First-principles data

| Formula | Symmetry | experimental value | Functional | Calculated VBM–CBM gap [eV] |
|---|---|---|---|---|
| BaS3 | P-421m | BaS3 (P-421m): band gap 2.51 eV (nanostructure, diffuse reflectance) | DD-r²SCANH with spin-orbit coupling | 2.9 |